We ran hybrid DFT (HSE06) on the point defect Cu_{Sn} in ilmenite-type ZnSnO3 (space group R-3) (1 out of 8) (remark: doubtful) and found that its calculated largest energy gap near the Fermi level is 1.756 eV. Measurements on undoped ZnSnO3 (R-3) find an optical gap of 3.7 eV (at an unstated temperature, by optical absorption).